First-principles data

Compound & Space group & System & Functional & Volume [Å³ per atom] & lab value \\
\hline
lautite (CuAsS) & - & +1% (010) biaxial strain & PET-OMAD-S (machine-learned potential) & 19 & unstrained CuAsS (Pnma): volume 19.35 Å³/atom (298 K, diffraction) \\
Li2GaAlO4 & C2/m & - & DFT-PBE & 9 & - \\
GaAs & - & - & DFT-PBEsol & 23 & volume 22.59 Å³/atom (diffraction) \\
monoclinic ZrTaNbN3 & C2/c, No. 15 & - & DFT-PBE & 11 & - \\
hexagonal ZrTaNb2N4 & P-6m2, No. 187 & uniaxial strain ∥ [0001]: +3% & DFT-r2SCAN & 11 & - \\
trigonal PbCdS2 & P3m1, No. 156 & - & PET-OMat-S (machine-learned potential) & 31 & - \\
cubic ZrO2 & Fm-3m & - & DFT-r2SCAN & 11 & volume 10.99 Å³/atom (diffraction) \\
cubic Au3Cu & Pm-3m, No. 221 & - & PET-OMAD-S (machine-learned potential) & 16 & volume 15.76 Å³/atom (diffraction) \\
cubic Au2NiAg & F-43m, No. 216 & - & DFT-PBEsol & 15 & - \\
Pb2HfZrO6 & Pmm2 & - & SevenNet-0 (machine-learned potential) & 15 & - \\
tetragonal Mn2PtPd5 & P4/mmm, No. 123 & +0.8% (110) biaxial strain & DFT-PBEsol & 14 & - \\
tetragonal CSi3 & P-4m2, No. 115 & - & DFT (LDA) & 14 & - \\
cubic SbZn3 & Pm-3m, No. 221 & - & DFT-PBEsol & 18 & - \\
orthorhombic MgCd2HgSe4 & Pmm2, No. 25 & uniaxial strain ∥ [010]: -1.5% & MACE-MPA-0 (machine-learned potential) & 29 & - \\
tetragonal AgMnTaO4 & P4_322, No. 95 & - & PBE+U & 14 & - \\
cubic ordered W0.5Mo0.5O3 & Fm-3m, No. 225 & +3% (001) biaxial strain & PET-OMat-S (machine-learned potential) & 15 & - \\
trigonal CuGaS2 & P3m1, No. 156 & -1% (0001) biaxial strain & PBE+D3 & 19 & unstrained CuGaS2 (I-42d): volume 18.72 Å³/atom (diffraction) \\
Cs-I & - & - & r2SCAN+D3(BJ)+SOC & 120 & volume 111.66 Å³/atom (78 K, diffraction) \\
high quartz (SiO2) & - & -1% (11-20) biaxial strain & Vashishta (force field) & 13 & unstrained SiO2 (P6222): volume 13.23 Å³/atom (diffraction) \\
orthorhombic ordered Zr0.5Ti0.5O2 & Cmmm, No. 65 & uniaxial strain ∥ [010]: +0.75% & DFT-PBEsol & 12 & - \\
monoclinic CuZr & Cm, No. 8 & +0.5% (001) biaxial strain & DFT-r2SCAN & 17 & - \\
monoclinic Li2Mn2B2O7 & P2_1/m, No. 11 & - & PBE+U & 10 & - \\
NiAs-type RhBi & P6_3/mmc, No. 194 & - & AM05 & 21 & volume 20.55 Å³/atom (diffraction) \\
monoclinic ordered Cd0.5Hg0.5S & Cm, No. 8 & uniaxial strain ∥ [100]: -0.5% & DFT-r2SCAN & 26 & - \\